According to HSE06@PBE, an atomically thin sheet of aluminum indium gallium telluride (AlIn₄GaTe₆) has a calculated minimum vertical band gap of 2.077 eV.
At the PBE level, NaBiO2 [P4mm] shows a calculated minimum vertical band gap of 1.540 eV.
At the HSE06@PBE level, SnGeSSe [Pm, monoclinic] (shear strain of +0.75% between the [010] and [100] directions) shows a calculated minimum vertical band gap of 1.328 eV.
According to PBEsol, lithium barium tantalum oxide (Li₂BaTa₂O₇) [I4/mmm, tetragonal] (+0.75% [110] uniaxial strain) has a calculated minimum vertical band gap of 2.459 eV.
At the HSE06 level, titanium oxide (TiO₂) [P4₂/mnm, tetragonal] (with the lattice vectors of SnO₂) shows a calculated minimum vertical band gap of 2.908 eV. As measured, unstrained TiO2 (anatase, I41/amd) has a smallest direct gap of 3.98 eV (experiment quoted from earlier work).
At the HSE06@PBE level, beta-TaNO [P21/c] (+1.5% uniaxial strain along [100], other dimensions held) shows a calculated minimum vertical band gap of 3.570 eV. When unstrained TaNO (P21/c) is measured, the smallest direct gap is 2.67 eV (powder, optical).
At the r²SCAN level, an atomically thin sheet of SnHfS₂Se₂ shows a calculated minimum vertical band gap of 0.890 eV.
According to HSE06@PBE, TlSbO₂ [P4mm, tetragonal] (-2.25% biaxial strain in (001), no Poisson relaxation) has a calculated minimum vertical band gap of 2.716 eV.
At the r²SCAN+D3(BJ) level, bismuth sulfide (Bi₂S₃) [C2/m, monoclinic] shows a calculated minimum vertical band gap of 1.404 eV. As measured, Bi2S3 (Pnma) has a smallest direct gap of 1.7 eV (electrodeposited film).
According to PBEsol, AlCdS₂Cl [P2/m, monoclinic] has a calculated minimum vertical band gap of 1.443 eV.
According to LDA, orthorhombic GeS [Pnma] (-0.5% biaxial strain in the (100) plane) has a calculated minimum vertical band gap of 0.987 eV. In the lab, unstrained GeS (Pnma) shows a smallest direct gap of 1.59 eV (single crystal, 295 K, photoreflectance).
At the PBEsol level, ordered CdSe₀.₂Te₀.₈ [R3m, rhombohedral] (biaxially strained by -0.8% in the (0001) plane) shows a calculated minimum vertical band gap of 0.322 eV. Experiment gives unstrained CdSe0.2Te0.8 (alloy, F-43m) a band gap of 1.43 eV (photoluminescence).
According to PBEsol, aluminum arsenide (AlAs) [Pa3̄, cubic] has a calculated minimum vertical band gap of 0.337 eV. In experiments on AlAs (F-43m), the smallest direct gap is 3.0 eV (300 K).
At the GFN1-xTB (tight binding) level, B₆N₅P [R32, rhombohedral] shows a calculated minimum vertical band gap of 1.992 eV.
At the PBEsol level, aluminum sulfide (Al₂S₃) [P6₁, hexagonal] (at p = 2 GPa) shows a calculated minimum vertical band gap of 3.181 eV. Experimentally, Al2S3 (P61) at ambient pressure has a band gap of 4.1 eV.
At the mBJ level, SiO2 [P6222] shows a calculated minimum vertical band gap of 8.421 eV. Experimentally, SiO2 (P42/mnm) has an optical gap of 8.75 eV (single crystal, 290 K, optical absorption threshold).
At the PBE+D4 level, In5P4As [Imm2] (+3% uniaxial strain along [010], other dimensions held) (remark: doubtful: the gap is so narrow that the bands may be crossed or inverted) shows a calculated minimum vertical band gap of 0.087 eV.
According to HSE06@PBE, Mo₂W₂Se₇Te [P3m1, trigonal] (biaxially strained by +2% in the (0001) plane) has a calculated minimum vertical band gap of 1.632 eV.
At the PBE0 level, potassium lanthanum tin oxide (KLaSn₂O₆) [P4/mmm, tetragonal] shows a calculated minimum vertical band gap of 3.930 eV.
According to PBE0, SnGeSeTe [Pmn21] (+3% biaxial strain in the (010) plane, other dimensions held) has a calculated minimum vertical band gap of 1.581 eV.
At the PBE0@PBE level, cadmium zinc oxide (CdZn₂O₃) [Cm, monoclinic] shows a calculated minimum vertical band gap of 2.524 eV.
According to PBEsol, magnesium cadmium zinc oxide (Mg₃CdZn₂O₆) [Cm, monoclinic] (-3% [010] uniaxial strain) has a calculated minimum vertical band gap of 1.189 eV.
According to mBJ, tetragonal PbTiO3 [P4mm] has a calculated minimum vertical band gap of 3.693 eV.
According to HSE06@PBE, MgB2H8 [P42nm] (+1% biaxial strain in the (100) plane) has a calculated minimum vertical band gap of 6.669 eV.